PBE run on rock-salt LiBr finished: isotropic shear modulus μ (Hill approximation) = 16.19 GPa, Hill Young's modulus E_H = 40.17 GPa, elastic stiffness constant C11 = 42.47 GPa, elastic stiffness constant C12 = 17.51 GPa, elastic stiffness constant C44 = 19.27 GPa, ω_max(Γ) of the simulation cell = 170.3 cm^-1; vs observed: shear modulus = 15.06 GPa (rock salt, 295 K, Hill average of single-crystal elastic constants, ultrasonic pulse), Young's modulus = 37.67 GPa (NaCl structure, polycrystal, 298 K, Voigt-Reuss-Hill average of single-crystal constants, from single-crystal elastic constants), C11 = 39.37 GPa (NaCl structure, single crystal, 298 K, adiabatic, ultrasonic), C12 = 18.8 GPa (single crystal, 298 K), C44 = 18.85 GPa (NaCl type, single crystal, 300 K, adiabatic)
Stillinger-Weber (force field) run on tetragonal Cd2HgSSe2 (space group No. 119) finished: isotropic shear modulus μ (Hill approximation) = 29.19 GPa, Hill Young's modulus E_H = 74.47 GPa, elastic stiffness constant C11 = 97.02 GPa, elastic stiffness constant C12 = 28.97 GPa, elastic stiffness constant C13 = 39.72 GPa, elastic stiffness constant C33 = 86.97 GPa
PET-OMAD-S (machine-learned potential) run on cubic K4ClF3 (space group No. 221) finished: isotropic shear modulus μ (Hill approximation) = 14.17 GPa, Hill Young's modulus E_H = 35.44 GPa, ω_max(Γ) of the simulation cell = 274.1 cm^-1, ΔH_mix relative to KCl (Fm-3m) and KF (Fm-3m) = 94.37 meV/atom, isotropic Poisson ratio (VRH) = 0.251, isotropic aggregate V_P = 4.318 km s⁻¹
PET-OMAD-S (machine-learned potential) run on ZnTe finished: isotropic shear modulus μ (Hill approximation) = 23.45 GPa, Hill Young's modulus E_H = 60.68 GPa, elastic stiffness constant C11 = 69.01 GPa, elastic stiffness constant C12 = 39.19 GPa, elastic stiffness constant C44 = 31.76 GPa, isotropic Poisson ratio (VRH) = 0.294; vs observed: shear modulus = 23.5 GPa, Young's modulus = 61.1 GPa, C11 = 71.3 GPa (300 K), C12 = 40.78 GPa (cubic, single crystal, 298 K, constant E), C44 = 31.2 GPa (300 K), Poisson's ratio = 0.3 (isotropic average of measured elastic constants)
PET-OMAD-S (machine-learned potential) run on Zn2SeS (space group P-4m2) finished: isotropic shear modulus μ (Hill approximation) = 30.65 GPa, Hill Young's modulus E_H = 80.15 GPa, ω_max(Γ) of the simulation cell = 299.5 cm^-1, ΔH_mix relative to ZnSe (F-43m) and ZnS (F-43m) = 8.975 meV/atom, isotropic Poisson ratio (VRH) = 0.307, isotropic aggregate V_P = 4.772 km s⁻¹
PET-OMat-S (machine-learned potential) run on cubic Ti2RuAl (space group No. 225) finished: isotropic shear modulus μ (Hill approximation) = 29.61 GPa, Hill Young's modulus E_H = 83.18 GPa, elastic stiffness constant C11 = 205.9 GPa, elastic stiffness constant C12 = 90.06 GPa, elastic stiffness constant C13 = 138.3 GPa, elastic stiffness constant C33 = 158.7 GPa
PBEsol run on fcc Ca (space group Fm-3m) finished: isotropic shear modulus μ (Hill approximation) = 8.32 GPa, Hill Young's modulus E_H = 21.64 GPa, elastic stiffness constant C11 = 22.99 GPa, elastic stiffness constant C12 = 15.54 GPa, elastic stiffness constant C44 = 14.13 GPa, isotropic Poisson ratio (VRH) = 0.300; vs observed: shear modulus = 7.9 GPa, Young's modulus = 20.6 GPa, C11 = 27.8 GPa (inelastic neutron scattering), C12 = 16 GPa (single crystal), C44 = 16.3 GPa (inelastic neutron scattering), Poisson's ratio = 0.31 (348 K)
PBEsol run on tetragonal MgZnO2 (space group No. 123), [001], [100] shear strain component = +4.5% finished: isotropic shear modulus μ (Hill approximation) = 95.68 GPa, Hill Young's modulus E_H = 242.5 GPa, elastic strain energy = 6.731 meV/atom, shear stress = 5.012 GPa, isotropic Poisson ratio (VRH) = 0.267
PET-OMAD-S (machine-learned potential) run on tetragonal NaHF2 (space group No. 140) finished: isotropic shear modulus μ (Hill approximation) = 19.10 GPa, Hill Young's modulus E_H = 48.93 GPa, elastic stiffness constant C11 = 74.73 GPa, elastic stiffness constant C12 = 40.52 GPa, elastic stiffness constant C13 = 13.47 GPa, elastic stiffness constant C33 = 60.34 GPa
PET-OMat-S (machine-learned potential) run on tetragonal HfTaC2 (space group No. 123), superlattice, 1/1 stacking finished: isotropic shear modulus μ (Hill approximation) = 193.1 GPa, Hill Young's modulus E_H = 468.2 GPa, isotropic Poisson ratio (VRH) = 0.212, isotropic aggregate V_P = 6.260 km s⁻¹, polycrystalline transverse sound velocity = 3.783 km s⁻¹, Θ_D (elastic) = 547.0 K; vs observed: HfTaC2 (alloy, Fm-3m): Young's modulus = 549 GPa (95.7% dense)
PBEsol run on 2H-CuGaO2 (space group No. 194) finished: isotropic shear modulus μ (Hill approximation) = 62.27 GPa, Hill Young's modulus E_H = 166.5 GPa, elastic stiffness constant C11 = 246.9 GPa, elastic stiffness constant C12 = 89.38 GPa, elastic stiffness constant C13 = 110.8 GPa
PET-MAD-S 1.6+D3(BJ) (machine-learned potential) run on tetragonal RbN3 (space group No. 123) finished: isotropic shear modulus μ (Hill approximation) = 6.64 GPa, Hill Young's modulus E_H = 18.08 GPa, elastic stiffness constant C11 = 31.45 GPa, elastic stiffness constant C12 = 9.03 GPa, elastic stiffness constant C13 = 14.45 GPa, elastic stiffness constant C33 = 74.01 GPa